First-principles data

With MACE-MPA-0 (machine-learned potential), we obtain for trigonal copper gallium oxide (P3m1) a volume of 12.7 Å³ per atom. Experimentally, CuGaO2 (R-3m) has a volume of 11.32 Å³/atom (diffraction).